According to r²SCAN+rVV10, TlSn2Se3 in Immm has an atomic volume of 26.9 Å^3/atom. At the r²SCAN+rVV10 level, Cd3Te2Se in Cc shows an atomic volume of 32.4 Å^3/atom. According to DFT (r2SCAN), W2BeB in Amm2 has an atomic volume of 10.8 Å^3/atom. At the DFT (r2SCAN) level, dititanium carbide in I4_1/amd shows an atomic volume of 13.3 Å^3/atom. At the DFT (r2SCAN) level, CrSi17N24 in Pm shows an atomic volume of 10.5 Å^3/atom. At the DFT (r2SCAN) level, Cu3Au-type Pt3Cd shows an atomic volume of 16.1 Å^3/atom. According to DFT (r2SCAN), LaBiSe in P4/nmm has an atomic volume of 29.7 Å^3/atom. According to DFT (r2SCAN), Sc5Ni2Bi in I4/mcm has an atomic volume of 20.7 Å^3/atom. In the lab, Cu3V2O8 (P-1) shows a volume of 11.98 Å³/atom (diffraction). According to hybrid DFT (HSE06), copper(II) orthovanadate in P-1 has an atomic volume of 12.8 Å^3/atom. At the HSEsol level, KLuMgSe3 in Cmcm shows an atomic volume of 27.4 Å^3/atom. According to hybrid DFT (HSE06), Sr2LaGaO5 in Ima2 has an atomic volume of 14.8 Å^3/atom. According to DFT (r2SCAN), LaCuIn in P-62m has an atomic volume of 23.5 Å^3/atom.